Computed values

Calculations on cadmium tin oxide (CdSnO$_{2}$) [P4mm, #99] with r2SCAN+rVV10 yield a m$_{h}$* (harmonic average over directions) of 0.729 m0. With PET-OMat-S (machine-learned potential), we obtain for TiVMnCu intermetallic [P4mm, #99] an elastic modulus C$_{44}$ of 44.02 GPa, a Poisson's ratio (Voigt–Reuss–Hill average) of 0.369, a v$_{L}$ (polycrystal) of 5.632 km s⁻¹, a speed of sound (shear waves, polycrystal) of 2.564 km s⁻¹ and a Θ$_{D}$ (elastic) of 364.9 K. Calculations on Ge$_{2}$SiC [P3m1, #156] ((0001) in-plane biaxial strain of -1.5%) with PBE yield a relative change in the (0001) interplanar spacing of 0.593 %. Calculations on ScInAl2N4 [I-4] with PBEsol yield an effective mass of electrons of 0.31 m0. Calculations on barium dichloride (BaCl$_{2}$) [Fm$\bar{3}$m, #225] (at the lattice parameters of SrCl$_{2}$) with GW (G0W0 from PBE) yield a calculated minimum direct energy gap of 7.996 eV. With PBEsol, we obtain for hafnium zirconium oxide (HfZr$_{2}$O$_{6}$) [C2, #5] a Θ$_{D}$ (elastic) of 195.5 K. With PBEsol, we obtain for FeCo2Te4 [C2/m] (at 10 GPa) a volume of 18 A^3/atom. With PBE, we obtain for chromium niobium fluoride (CrNbF$_{6}$) [I4/mmm, #139] a magnetization M of 0.4 Bohr magnetons per atom. Calculations on ordered Ga$_{0.5}$Al$_{0.5}$As$_{0.25}$Sb$_{0.75}$ [P$\bar{4}$m2, #115] with HSE06 yield a calculated minimum direct energy gap of 1.335 eV. Calculations on L12 ScPt$_{3}$ with PBEsol yield a density of states within about 0.2 eV of the Fermi energy of 0.673 states/eV per atom, an avg. Fermi velocity v$_{F}$ of 3.918 10⁵ m/s, a free-carrier plasma energy averaged over all directions of 4.859 eV and a bulk resistivity × MFP, directional mean of 10.32 10⁻¹⁶ Ω m². With PBE, we obtain for M'-yttrium orthotantalate a shortest interatomic distance involving Ta of 1.881 Å. Calculations on calcite-type gallium orthoborate [R$\bar{3}$c, #167] with PBE yield a lattice parameter a of 4.632 Å, a c-axis lattice parameter of 14.43 Å, a mass density of 4.775 g/cm³, a mean nearest-neighbour (NN) spacing of 1.514 Å, a distance from boron to the closest atom in its first coordination shell of 1.387 Å and a largest B–ligand distance in the first coordination shell of 1.387 Å. Measurements on it find a = 4.566, c = 14.176 Å (100 K, diffraction).